Simulation summary

| compound | symmetry | case | functional | remark | result | measured |
|---|---|---|---|---|---|---|
| Fe3Ga | I4/mmm, tetragonal | - | PET-OMat-S (machine-learned potential) | not the ground state; doubtful: it relaxed to a cell whose proportions differ from the given one's by over 8% | cell volume per atom 12.2 Å3/atom | Fe3Ga (Pm-3m): volume = 12.67 Å³/atom (diffraction) |
| BaAl2ZrO6 | R32, rhombohedral | - | MACE-MPA-0 (machine-learned potential) | - | minimum optical phonon frequency ω_min at the Γ point (imaginary modes negative) -249.5 cm-1 | - |
| wurtzite aluminum antimonide | - | -1.5% biaxial strain in the (10-10) plane | PET-MAD-S 1.6+D3(BJ) (machine-learned potential) | - | cell volume per atom 28.5 Å3/atom | unstrained AlSb (F-43m): volume = 28.86 Å³/atom (diffraction) |
| PtNi4Zn5 | C2/m, monoclinic | +3% uniaxial strain along [100] | GGA-PBEsol | - | maximum distance from Ni to its first-shell neighbors 2.709 Å; average lateral strain -1.075 % | - |
| Ru3Ni | P-6m2, hexagonal | +3% biaxial strain in the (0001) plane, other dimensions held | GGA-PBEsol | - | density of states within about 0.2 eV of the Fermi energy 1.024 states/eV per atom; ⟨vF⟩ 3.938 10⁵ m/s; energy difference ΔE with respect to the unstrained lattice 48.55 meV/atom; direction-averaged in-plane stress σip (positive for tension) 18.79 GPa | - |
| HfZrO4 (HZO) | P-4m2, tetragonal | +1.5% biaxial strain in the (001) plane | WC | - | calculated direct band gap 4.016 eV | - |
| Ti4NbN5 | R-3m, rhombohedral | -0.8% uniaxial strain along [0001] | PET-OMat-S (machine-learned potential) | - | cell volume per atom 9.9 Å3/atom | - |
| Ta4Ru2C3N3 | P-62m, hexagonal | +1.5% biaxial strain in the (10-10) plane | GGA-PBEsol | - | lattice constant c 5.764 Å; calculated density 12.94 g/cm^3; average nearest-neighbor distance 2.192 Å; minimum first-shell coordination distance d_min of N 2.177 Å; maximum distance from N to its first-shell neighbors 2.358 Å; strain perpendicular to the (10-10) plane -0.964 % | - |
| h-BN | P63/mmc | -1% biaxial strain in the (0001) plane | GFN1-xTB (tight binding) | - | minimum optical phonon frequency ω_min at the Γ point (imaginary modes negative) 16.61 cm-1 | - |
| SnS2 (tin disulfide) | Fd-3m, cubic | - | DFT-LDA | - | cell volume per atom 22.4 Å3/atom | - |
| TlGaSSe | - | nanosheet | GGA-PBE | - | average nearest-neighbor distance 2.567 Å; z_max − z_min of the atomic positions 5.089 Å; lattice parameter a 3.918 Å; mean Tl-site bond distance (CN = 4) 2.619 Å | - |
| AlGa3AsP3 | R3m, rhombohedral | - | GGA-PBEsol | - | ΔHf -0.41 eV per atom | - |
| Ge2As2Te5 | P-3m1, trigonal | +2.4% biaxial strain in the (0001) plane, other dimensions held | rev-vdW-DF2 | - | energy difference ΔE with respect to the unstrained lattice 11.13 meV/atom; direction-averaged in-plane stress σip (positive for tension) 2.523 GPa | - |
| Mg3ZnS3Se | Pmm2 | -2% biaxial strain in the (001) plane | HSE06@PBE | - | calculated energy band gap 3.59 eV | - |
| In3GaSe2S2 | P3m1, trigonal | - | HSE06@PBE | - | calculated direct band gap 1.006 eV | - |
| HfGeW2O10 | Pmm2, orthorhombic | -2% biaxial strain in the (001) plane | GGA-PBEsol | - | lattice parameter a 3.659 Å; unit cell dimension b 7.226 Å; lattice constant c 6.444 Å; calculated density 7.589 g/cm^3; average nearest-neighbor distance 1.836 Å; minimum first-shell coordination distance d_min of Ge 1.772 Å | - |